formula  symmetry  case  theory  remark  result  experiment
SiS2  P42/nmc  -  rSCAN  -  conduction-band effective mass 0.39 m0  -
hexagonal gadolinium(III) chloride  -  (0001) surface, 8.1 Å film  DFT (PBEsol)  -  calculated band gap 2.74 eV  -
germanium-IV  -  -  DFT (PBE)  -  a 7.063 angstrom  a = 6.932 Å
NiIrGeSi  Pmc21  -  PET-OMat-S (machine-learned potential)  -  Hill-averaged shear modulus G_H 71.95 GPa; Young's modulus (Voigt–Reuss–Hill average) 189.0 GPa; VRH Poisson's ratio 0.313; speed of sound (longitudinal, polycrystalline) 5.045 km s⁻¹; aggregate shear-wave velocity V_S 2.631 km s⁻¹; Θ_D (elastic) 363.2 K  -
Ta3WN4  P-6m2  V substituting for Ta (site 2 of 2), 1 in 12  DFT (PBEsol)  -  near-Fermi-level density of states (DOS, window half-width ≈ 0.4 eV) 0.279 states/eV per atom  -
Al4Cu3Ni  Pmmm  V_Cu⁰ center (14-fold site), 32-atom cell  DFT (PBEsol)  -  near-Fermi-level density of states (DOS, window half-width ≈ 0.4 eV) 0.224 states/eV per atom  -
NiPtGeSi  Pmn21  (100) surface, 7.0 Å film  DFT (PBEsol)  -  nearest-neighbor distance averaged over all atoms 2.329 angstrom; height difference between the highest and lowest nuclei in the film 5.580 angstrom; minimum atomic pair distance r_min 2.224 angstrom  -
MnP-type NiSi  Pnma  (100) surface, 7.8 Å film  revPBE  -  near-Fermi-level density of states (DOS, window half-width ≈ 0.2 eV) 0.558 states/eV per atom  -
1T-titanium(IV) selenide  -  -  DFT-LDA  -  ΔE_f -1.16 eV/atom  -
FeNi3  -  (111) film, about 10 Å thick, with Pt for the outermost Ni  DFT (PBE)  -  work function 5.36 eV  -
NbTi2ZrN4  R3m  -  MACE-MPA-0 (machine-learned potential)  -  ΔE_f -1.55 eV/atom  -
Pb2SnSeTe2  P-3m1  -  PET-OMAD-S (machine-learned potential)  -  ΔE_f -0.40 eV/atom  -
Zr2HfN3  I4/mmm  -  DFT (PBEsol)  -  V/N 11.7 Å^3/atom  -
tantalum(V) oxide  Cmmm  V_O⁰ center (site 1 of 3), under -1% of biaxial strain in the (001) plane, 28-atom cell  DFT-LDA  doubtful: the moment doesn't fit the electron count, so bands are partly filled on this k-mesh  total magnetic moment per cell 1.163 μB; largest atomic spin magnetic moment 0.104 μB  -
ZrGa2-type Al2Ti  -  -  DFT (PBEsol)  -  V/N 15.6 Å^3/atom  volume = 16.09 Å³/atom (diffraction)
Ge3Si2C  P3m1  O_i⁰ center, 24-atom cell  LAK  -  near-Fermi-level density of states (DOS, window half-width ≈ 0.4 eV) 0.072 states/eV per atom  -
C49-titanium disilicide  -  (001) surface, 8.9 Å film  DFT (PBEsol)  -  nearest-neighbor distance averaged over all atoms 2.469 angstrom; height difference between the highest and lowest nuclei in the film 7.352 angstrom; minimum atomic pair distance r_min 2.371 angstrom  -
ordered Hf0.5Zr0.5O2  Pmmn  (010) surface, 7.2 Å film  RPBE  doubtful: it includes the strain energy of another functional's geometry  surface formation energy 0.68 J/m²  -
2H-lead diiodide  P-3m1  sheet, 3 layers  r²SCAN+rVV10  -  conduction band minimum below the vacuum level 3.76 eV  -
ordered Hg0.5Zn0.5S0.5Se0.5  R3m  (11-20) surface, 6.2 Å film  DFT-LDA  -  surface formation energy 0.55 J/m²  -
ordered AgAl0.75Ga0.25O2  R-3m  -  SevenNet-l3i5 (machine-learned potential)  -  Hill-averaged shear modulus G_H 50.91 GPa; Young's modulus (Voigt–Reuss–Hill average) 137.4 GPa; elastic modulus C11 256.6 GPa; elastic modulus C12 83.14 GPa; elastic modulus C13 74.82 GPa; elastic modulus C33 417.2 GPa  -
PtSrSi  P213  -  WC  -  near-Fermi-level density of states (DOS, window half-width ≈ 0.4 eV) 0.245 states/eV per atom  -
tetragonal BaO2  I4/mmm  (001) surface, 13.5 Å film  optB86b-vdW  doubtful: it includes the strain energy of another functional's geometry  surface formation energy 0.47 J/m²  -
ordered Sc0.5Ga0.25Al0.25N  I-4  -  r2SCAN meta-GGA  doubtful: it includes the strain energy of another functional's geometry  ΔE_f -1.40 eV/atom  -
samarium metal  R-3m  (0001) surface, 6.1 Å film  WC  doubtful: it includes the strain energy of another functional's geometry  surface formation energy 0.64 J/m²  -
IrNa4O4  I4/m  (001) surface, 4.8 Å film  DFT (PBE)  -  conduction band minimum below the vacuum level 2.82 eV  -
NaSc2AgO4  C2/m  (010) surface, 6.4 Å film  DFT (PBEsol)  -  nearest-neighbor distance averaged over all atoms 2.027 angstrom; height difference between the highest and lowest nuclei in the film 5.490 angstrom; minimum atomic pair distance r_min 1.933 angstrom  -
TaLaSr2As4  C2/m  (100) surface, 14.3 Å film  vdW-DF2  -  work function 1.18 eV  -
AlGaAu  F-43m  -  PET-OMat-S (machine-learned potential)  -  wavenumber of the lowest-lying optical phonon at the Brillouin zone centre (negative if imaginary) 144.9 cm^-1  -
Ga3AlAs4  Cm  (010) surface, 8.1 Å film  PBE+D3(BJ)  doubtful: it includes the strain energy of another functional's geometry  surface formation energy 0.74 J/m²  -
Hf3C2N  I4/mmm  (001) surface, 20.6 Å film  DFT (PBEsol)  -  work function 3.43 eV  -
CoSc3C4  Immm  (100) surface, 6.8 Å film  DFT-LDA  doubtful: it includes the strain energy of another functional's geometry  surface formation energy 2.50 J/m²  -